First-principles data

Compound  Space group  System  Functional  Remark  Result  experiment
zinc-blende cadmium monosulfide  -  +1% (001) biaxial strain  LDA  -  strain energy 0.770 meV/atom; average of the two in-plane principal stresses (tension taken as positive) 0.506 GPa  -
cubic CSiO4  F-43m  -  SevenNet-l3i5 (machine-learned potential)  -  compression modulus 200 GPa  -
orthorhombic Ge2CO6  C222  -  PBE  -  volume 13.5 Å³/atom  -
cubic Cd3ZnS4  P-43m  at 3 GPa  LDA  doubtful  ε_∞ (isotropic average) 6.458  -
monoclinic SiO2 (silicon(IV) oxide)  C2/c  -2.25% (001) biaxial strain  PBEsol  doubtful  directionally averaged hole effective mass (harmonic mean) 6.789 m_e  -
WMoS2Te2  -  2D form, in-plane strain: +4.8%, biaxial  LDA  -  ionisation energy 5.33 eV  -
hexagonal GeC3  P-6m2  -  PBE+D3(BJ)  doubtful  volume 13.3 Å³/atom  -
orthorhombic VO2 (vanadium(IV) oxide)  Pmc21  -  revTPSS  not the ground state; doubtful: the cell's symmetry or starting geometry may have kept it from a lower structure  computed lowest direct bandgap 0.616 eV  -
tetragonal Cs6Co2O5  P42/mnm  -  PBE+U  -  largest atomic spin magnetic moment 2.520 μ_B  -
Al3Ta3N8  Pm  +1.5% biaxial strain in the (001) plane  r2SCAN  -  computed E_g 2.48 eV  -
Ga4Te2SeS  -  sheet, +2% uniaxial strain along a shortest lattice vector, other dimensions held  LDA  -  computed lowest direct bandgap 1.465 eV  -
cubic AgGaC  F-43m  -  r2SCAN  -  computed E_g 0.00 eV  -
trigonal InGaAlN3  P3m1  -  PBE0  -  computed lowest direct bandgap 2.673 eV  -
PtAsF  -  sheet, +0.75% uniaxial strain in its plane, at right angles to a shortest lattice vector  PBEsol  -  lowest optical phonon frequency at Γ (imaginary shown as negative) 175.2 cm-1  -
orthorhombic GeSi3O8  Immm  +2.25% shear, axes [010] and [100]  rigid-ion Morse (force field)  -  lowest optical phonon frequency at Γ (imaginary shown as negative) 181.4 cm-1  -
B3As2Sb  Imm2  on the lattice of B3P2Sb  PBE  -  avg. NN distance r_NN 2.032 Å; average distance from the As site to its 4 nearest neighbors 2.020 Å  -
Sr2MgBiO6  Fm-3m  -  MACE-MPA-0 (machine-learned potential)  -  compression modulus 99 GPa  -
Ir2CoNiAl4  P4/mmm  -  PET-OMat-S (machine-learned potential)  without LO-TO splitting  highest Γ-point phonon frequency 449 cm-1  -
tetragonal Au2ZnSiS4  I-42m  -  r2SCAN  -  volume 20.4 Å³/atom  -
hexagonal TiWCP  P-6m2  [0001] axis strained uniaxially by -0.5%  PBE  -  N(E) within ~0.2 eV of E_F 0.417 states/eV per atom; strain energy 0.283 meV/atom; longitudinal stress in uniaxial tension (+) or compression (−) -1.269 GPa  -
CsCl-type NiMn  -  -  PBEsol  -  mass density 7.945 g/cc; avg. NN distance r_NN 2.489 Å; unit-cell parameter a 2.874 Å; average distance from the Mn site to its 8 nearest neighbors 2.489 Å  a = 2.98 Å (diffraction)
monoclinic HfZr3N4  C2/m  -  r2SCAN  -  volume 11.9 Å³/atom  -
orthorhombic Ge2N2O  Cmc21  -3% biaxial strain in (010), no Poisson relaxation  PBE  -  average of the two in-plane principal stresses (tension taken as positive) -6.912 GPa  -
orthorhombic HgZnSSe  Pmm2  -  MACE-MPA-0 (machine-learned potential)  -  Hill-averaged shear modulus G_H 18.09 GPa; isotropic Young's modulus in the Voigt–Reuss–Hill (VRH) scheme 48.61 GPa; Hill-averaged Poisson ratio 0.343; longitudinal wave speed c_L in a polycrystal 3.494 km s⁻¹; transverse wave speed c_T in a polycrystalline solid 1.707 km s⁻¹; Θ_D (elastic) 194.7 K  -
hexagonal AlN (aluminium nitride)  P63/mmc  relaxed from the NiAs structure type  SCAN  -  energy difference ΔE with respect to the wurtzite phase 332.2 meV/atom  -
hexagonal LuFe6Ge3Si3  P-6m2  [0001] axis strained uniaxially by +1.6%  PBE  -  N(E) within ~0.4 eV of E_F 0.786 states/eV per atom; spin polarization around the Fermi energy -41.92 %; largest atomic spin magnetic moment 1.348 μ_B  -
tetragonal SnPbGe2  P-4m2  -  PBEsol  -  volume 29.9 Å³/atom  -
orthorhombic HfZrSe4  Cmmm  -  PET-MAD-S 1.6 (machine-learned potential)  -  total-energy difference E − E_R-3m -210.3 meV/atom  -
RbZrFeAs2  I-4m2  no spin  PBE  doubtful: it includes the strain energy of another functional's geometry  energy relative to the ferromagnetically initialized state 878.6 meV per Fe atom  -
FeSi-type RuSi  P213  -  PET-OMat-S (machine-learned potential)  -  volume 13.3 Å³/atom  -
rhombohedral YLuAl2O6  R3  -  PBEsol  doubtful: it includes the strain energy of another functional's geometry  E_form -3.34 eV atom⁻¹  -
hexagonal BAs (boron monoarsenide)  P63/mmc  -0.5% (0001) biaxial strain  LDA  -  lowest optical phonon frequency at Γ (imaginary shown as negative) 22.78 cm-1  -